Crystal; Space group; Case; Method; Remark; Volume per atom [Å³/atom]; measured
rhombohedral Co₃RuSc₂; R-3m; -; DFT (PBEsol); -; 13.6; -
tetragonal Zn₂Au₂LaB; P4/mmm; -; AM05; -; 17.7; -
Ba2YTaO6; C2/m; -; hybrid DFT (HSE06); -; 15.0; -
tetragonal PtIrScMg; P4mm; -; DFT (r2SCAN); -; 16.1; -
4H-ZnS; P6₃mc; -; DFT (PBEsol); -; 19.2; volume 19.81 Å³/atom (4-layer polytype, diffraction)
cubic RhMn₃; Pm-3m; -; HSE12; doubtful: a missing or small moment may come from starting with too little spin, or none; 11.3; -
rutile RuO₂; -; -; DFT-LDA; -; 10.1; volume 10.46 Å³/atom (diffraction)
cubic RhYLiP; F-43m; -; vdW-DF; -; 16.5; -
MgZn4Se3Te2; R3m; -; DFT (r2SCAN); -; 25.8; -
orthorhombic ordered Ta₁.₅Nb₀.₅Rh₂In; Amm2; +0.8% isotropic strain within the (010) plane; DFT (PBEsol); -; 16.7; -
PdPtAu2Cu2In2; C222; -; DFT (PBEsol); -; 15.7; -
tetragonal PbAg₂BeSe₄; I-4; -; AM05; -; 24.8; -
tetragonal ZnCa₄; I4/m; -; hybrid DFT (HSE06); -; 36.5; -
orthorhombic ZnNa₂KH₅; Immm; -1% isotropic strain within the (001) plane; PET-MAD-S 1.6 (machine-learned potential); -; 12.5; -
tetragonal Mg₃Ir₂Rh; P4/mmm; -; DFT (PBEsol); -; 14.6; -
CuAgHgGeS3Te; P1; -; DFT (r2SCAN); -; 23.4; -